DFT results

Crystal, Symmetry, System, measured, Functional, Remark, Result
B1 In2 Mn6, "P-3m1, no. 164", -, -, DFT (r2SCAN), -, largest site-resolved magnetic moment 3.20 Bohr magnetons; saturation magnetisation μ_0M_s 0.00 T; abs(P(EF)) 0.00 %; energy by which FM order is favored over the best competing order -56 meV per magnetic atom
CdP2O6N2H6, P21, -, -, r2SCAN+D4, -, magnetic moment per atom 0.0 μB per atom
Cd4 Mn1 Se4 Te1, "I-4, no. 82", -, -, hybrid DFT (HSE06), -, "computed smallest direct band-gap energy Eg,dir 1.48 eV"
S1 Se1 Zr1, "P-31m, no. 162", -, -, r2SCAN+rVV10, with most of the surface rearranged, mean surface energy of the equilibrium morphology 0.30 J m⁻²; Wulff area ratio A_{hkl}/A_total for the dominant form 73 %; flatness of the Wulff construction 5.06; equilibrium crystal shape (ECS) elongation 1; nanoparticle formation energy (size 5 nm) -1.559 eV/atom
Co7 Si3 Sr1, "P4/nmm, no. 129", -, -, DFT (r2SCAN), -, V/N 14 Å3/atom
Bi1 N4 Ta5, "P-6m2, no. 187", -, -, DFT (r2SCAN), -, V/N 13 Å3/atom
Cr1 Fe1 O5 P1, "C2/c, no. 15", -, -, r2SCAN+U, -, OH* binding free energy ΔG_OH -0.21 eV; overpotential for water oxidation to O₂ 0.91 V; free energy change from *OH to *O 0.88 eV; unsigned offset of the step free energy ΔG(OH → O) from 1.6 eV 0.72 eV
ordered PdHg0.75Cd0.25, "I4/mmm, no. 139", -, -, DFT (r2SCAN), -, K0 129 GPa
Al2 Ga1 Te3, "Cmc21, no. 36", -, -, r2SCAN+D4, -, E_exf 11.5 meV/Å²; E_exf (no vdW term) 2.8 meV/Å²
AlB2-type zirconium diboride, -, -, volume = 10.18 Å³/atom (diffraction), DFT (r2SCAN), -, V/N 10 Å3/atom
ZrZnGe, Pnma, (012) surface, -, DFT (r2SCAN), -, E_vac − EF 4.2 eV
In1 Sc1, "Pm-3m, no. 221", -, -, DFT (r2SCAN), -, ΔHf -0.5 eV/atom
Ga5 Hf1 Mn1 O36 Y17, "Cm, no. 8", -, -, DFT (r2SCAN), -, shear elastic modulus 69 GPa; Young's modulus (Y) 180 GPa
Br4 Cs2 Hf1 S1, "P4/mmm, no. 123", -, -, r2SCAN+rVV10, -, density 4.52 g/cm^3; decomposition energy (negative if stable) 48 meV/atom; crystal binding energy relative to isolated atoms 4.04 eV/atom
Cl6 Cu1 Na1 Re1, "P21, no. 4", -, -, r2SCAN+rVV10, -, ΔHf -1.1 eV/atom
C6 Ca1 Y2, "I4/mmm, no. 139", -, -, DFT (r2SCAN), -, V/N 14 Å3/atom
KAg3Zn2Cl8, P21/m, -, -, hybrid DFT (HSE06), -, "computed smallest direct band-gap energy Eg,dir 3.89 eV"
Hg2(OH)F3·H2O, "P21/m, no. 11", -, -, hybrid DFT (HSE06), -, computed bandgap 3.4 eV
Sc3CO2, P63/mmc, -, -, DFT (r2SCAN), -, magnetic moment per atom 0.0 μB per atom
Co1 Sc1 Te1, "F-43m, no. 216", -, -, DFT (r2SCAN), -, computed bandgap 1.1 eV
Ge2 Sr5 Te2, "Cmce, no. 64", -, -, hybrid DFT (HSE06), -, "computed smallest direct band-gap energy Eg,dir 1.37 eV; computed Eg^SOC 1.34 eV"
In3 Pt2 Rb1, "P4/nmm, no. 129", -, -, r2SCAN+rVV10, -, K0 49 GPa
Ba2 Pt1 Se1, "P63/mmc, no. 194", -, -, r2SCAN+rVV10, -, V/N 34 Å3/atom
ordered Rb0.5K0.5F, "P63/mmc, no. 194", -, -, r2SCAN+rVV10, -, density 3.39 g/cm^3; decomposition energy (negative if stable) 11 meV/atom; crystal binding energy relative to isolated atoms 3.81 eV/atom
Ac1 Ge2 Rh2, "P4/nmm, no. 129", -, -, DFT (r2SCAN), -, density 9.87 g/cm^3; crystal binding energy relative to isolated atoms 5.31 eV/atom; D(EF) 0.606 per eV per atom
Ba1 Bi1 I3 Sr2(20-21) slab, "P3121, no. 152", -, -, DFT (r2SCAN), -, E_surf 0.4 J m⁻²
Co1 I2 Lu1 Sb1 Sc1, "R3m, no. 160", -, -, hybrid DFT (HSE06), -, "computed smallest direct band-gap energy Eg,dir 1.53 eV; computed Eg^SOC 1.18 eV"
Ta3Ni5Sb5, C2, -, -, DFT (r2SCAN), -, V/N 20 Å3/atom
Zn3WO6, I-42m, -, -, r2SCAN+rVV10, -, ΔHf -1.9 eV/atom
In6 N13 Zr9, "R3m, no. 160", -, -, DFT (r2SCAN), -, shear elastic modulus 57 GPa; Young's modulus (Y) 148 GPa
CaHf2(CN2)2N2, R-3m, -, -, DFT (r2SCAN), -, magnetic moment per atom 0.0 μB per atom
Hf1 N1 Ti2, "Cmmm, no. 65", -, -, DFT (r2SCAN), -, V/N 15 Å3/atom